First-principles data

Within r²SCAN, a (211)-oriented chalcopyrite CuAlSe2 surface is found to have a surface energy γ of 0.6 J/m². Within HSE06, of the electrons alone, at long wavelengths, monoclinic LaY3Sc4O12 in Pm is found to have a n_max − n_min of 0.047 and a refr. index of 2.032. Mn31InN32 in I4/mmm was studied in r²SCAN, where its density equals 6.29 g/cm3, its energy above the lowest-energy combination of other phases equals 25 meV atom⁻¹, its crystal binding energy relative to isolated atoms equals 4.54 eV atom⁻¹ and its Fermi-level density of states equals 0.32 per eV per atom. The (110) surface of zinc-blende GaSb in F-43m was studied in LDA, where its ionisation energy equals 4.6 eV. Experiment gives the (110) surface of GaSb (F-43m) an ionisation energy of 4.91 eV ((110) face). Within TASK, LiNbO3-type LiTaO3 is found to have a calculated TASK lowest direct band gap minus fundamental band gap of 0.03 eV. Within RPA on RPBE's orbitals, for r2SCAN+rVV10's lowest face, Heusler Ni2NbGa in Fm-3m is found to have a RPA surface energy of 2.20 J/m². Cl in an interstitial position in tetragonal Pd9GaSn2 in I4mm was studied in r²SCAN, where its relaxation volume Ω_rel of an interstitial chlorine atom equals 31.7 Å³ and its change in the cell's net magnetic moment due to a single chlorine interstitial equals 0.00 Bohr magnetons. tetragonal CaCu2O4 in I41/a was studied in HSE06, where its calculated VBM–CBM gap equals 2.3 eV. tetragonal Cu2GaBSe4 in I-4 was studied in r²SCAN, where its calculated min. direct gap equals 1.29 eV. Within HSE06, as a correction to r2SCAN, the (100) surface of zircon-type ScVO4 in I41/amd is found to have a depth of the HSE06 conduction band minimum below the vacuum level of 4.66 eV and an ionization energy I from DFT-HSE06 of 8.82 eV. Within r²SCAN, cubic Mn3Si in Fm-3m is found to have a modulus of rigidity of 83 GPa and a Young's modulus of 217 GPa. tetragonal ordered AgCd0.5Zn0.5 in P4/mmm was studied in r2SCAN+rVV10, where its magnetization M equals 0.0 μB per atom. Within r²SCAN, the (010) surface of Nb4B3C2 in Cmcm is found to have a H adsorption energy (r2SCAN) of 0.21 eV. Within r2SCAN+rVV10, orthorhombic RbVO3 in Pbcm is found to have a volume per atom of 17 Å³/atom. Experiment gives it a volume of 17.18 Å³/atom (diffraction). Within r2SCAN+U, tetragonal Ca3FeAlHf2SiO12 in I-42d is found to have a largest atom-resolved magnetic moment of 3.78 Bohr magnetons, a saturation magnetization of 0.00 T and an E(lowest non-FM order) − E(FM) of -9 meV per magnetic atom. orthorhombic Cd2SiO4 in Pnma was studied in r2SCAN+rVV10, where its ΔEf equals -2.0 eV atom⁻¹. Within r²SCAN, orthorhombic Ti3MoC3 in Cmcm is found to have a modulus of rigidity of 158 GPa and a Young's modulus of 391 GPa. triclinic Ag2HgSiSe3S in P1 was studied in r²SCAN, where its magnetization M equals 0.0 μB per atom. Within HSE06, tetragonal Y2Te5 in P4/nmm is found to have a calculated VBM–CBM gap of 0.0 eV. Within the study of adsorption in BEEF-vdW (on RPBE's structures), a (10-10)-oriented hexagonal Ti2CP surface in P63/mmc is found to have a standard deviation of the hydrogen adsorption energy over the BEEF-vdW ensemble of 0.08 eV, a BEEF-vdW ensemble standard deviation of the OH adsorption energy of 0.29 eV and a BEEF-vdW ensemble uncertainty in the adsorption energy difference between H and OH of 0.33 eV. tetragonal MoMn3Ni12 in P4/mmm was studied in r²SCAN, where its modulus of rigidity equals 102 GPa and its Young's modulus equals 261 GPa. Within a calculation of effective masses (r2SCAN on HSE06's structure, without spin-orbit coupling), monoclinic CdAl4O7 in C2/c (remark: or more) is found to have a hole effective mass in the heaviest direction of 50 m_e. Within r2SCAN+rVV10, LiTlCdSe3 in Cm is found to have a density of 5.68 g/cm3, an energy above the lowest-energy combination of other phases of 5 meV atom⁻¹ and a crystal binding energy relative to isolated atoms of 2.94 eV atom⁻¹. Within r2SCAN0, orthorhombic Sr23ScZr4O32 in Cmmm is found to have a ΔEf of -3.1 eV atom⁻¹.